Computed values

Crystal; Symmetry; Case; Method; Result; expt.
Pb₂ZrSnO₆; Amm2; -; hybrid DFT (HSE06); theoretical band gap 3.65 eV; -
Co₂Pt₃Si₁₀; I4/mmm; at 3 GPa; DFT (PBEsol); density of electronic states g(E) within roughly 0.4 eV on either side of the Fermi level 0.176 states/eV per atom; -
TaZrSe₃Te; P3m1; -; rev-vdW-DF2; "density ρ 7.073 g cm⁻³; average nearest-neighbour interatomic distance 2.692 Å; lattice parameter a 3.620 Å; c lattice constant 13.17 Å; mean Zr-site bond distance (CN = 6) 2.699 Å"; -
GaS; Fm3̄m; -; optB88-vdW; volume 18.6 Å3/atom; GaS (P63/mmc): volume = 21.57 Å³/atom (diffraction)
FeCo₃PtNi₃; P4mm; -; DFT (r2SCAN); magnetic moment per atom 1.42 μB/atom; -
AlTaS4; I41md; -; DFT (r2SCAN); heat of formation -1.01 eV atom⁻¹; -
PtNi5Si3; Amm2; -2.4% biaxial strain in the (001) plane; DFT (PBE); theoretical band gap 0.00 eV; -
W₂S₃Se; -; 2D sheet; DFT (r2SCAN); ionization energy 5.73 eV; -
In2NP; P-4m2; -; DFT (PBEsol); bulk modulus B0 91 GPa; -
ScAl3N4; P3m1; -; DFT (LDA); CBM effective mass 0.92 m0; -
AgCu₂Sn; R3̄m; at 1.5 GPa; PET-MAD-S 1.6 (machine-learned potential); volume 15.6 Å3/atom; -
Ti₂VCN₂; C2; C2 order; PET-MAD-S 1.6 (machine-learned potential); heat of formation -1.48 eV atom⁻¹; -
cubic SrRuO3; Pm-3m; -; DFT (PBEsol); "lattice parameter a 3.906 Å; density ρ 6.593 g cm⁻³; average nearest-neighbour interatomic distance 2.115 Å"; SrRuO3 (orthorhombic perovskite, Pnma): density = 6518 kg/m³, or 6.518 g/cm³
MnFeTi₂O₆; R3; at 4.5 GPa; DFT (r2SCAN); maximum atom-resolved spin moment 3.952 μB; -
Ba₂ZrTiO₆; P4/mmm; at 2 GPa; DFT (PBE); theoretical band gap 1.91 eV; Ba2ZrTiO6 (alloy, Pm-3m) at ambient pressure: band gap = 3.3 eV (diffuse reflectance)
MgZnO2; Pmn21; -1% uniaxial strain along [010]; rigid-ion Morse (force field); lowest Γ-point phonon frequency excluding acoustic modes (imaginary reported as negative) 113.1 cm^-1; -